Simulation summary

| Compound | Symmetry | Case | Theory | Remark | Result | lab value |
|---|---|---|---|---|---|---|
| monoclinic carbon dioxide (CO2) | C2, No. 5 | (001) plane strained biaxially by -2% | SevenNet-l3i5 (machine-learned potential) | - | volume 9.3 Å³/atom | unstrained CO2 (Pa-3): volume 14.82 Å³/atom (150 K, diffraction) |
| Zn6S5Te | Cm | -1% uniaxial strain along [010] | Stillinger-Weber (force field) | without LO-TO splitting | highest zone-center phonon frequency 458 cm-1 | - |
| trigonal Ca2MgO3 | P-3m1, No. 164 | - | AK13 | - | hole mass (harmonic mean over directions) 1.172 m_e | - |
| orthorhombic CMoNTa | Pmn21, No. 31 | - | HSE | - | density of states within about 0.2 eV of the Fermi level 0.263 states/eV per atom | - |
| Na2CdTiO4 | I-4 | - | GGA-PBEsol | - | formation energy -2.09 eV/atom | - |
| LaLu2Cu | P4mm | - | LDA | - | calculated band gap 0.00 eV | - |
| Mn2CoSn | F-43m | -1.2% uniaxial strain along [111] | GGA-PBEsol | doubtful | lowest optical phonon at the zone centre (negative if imaginary) 190.7 cm⁻¹ | - |
| trigonal Al3As3GaSb | P3m1, No. 156 | (0001) plane strained biaxially by +1.2% | MS2 | - | calculated band gap 0.52 eV | - |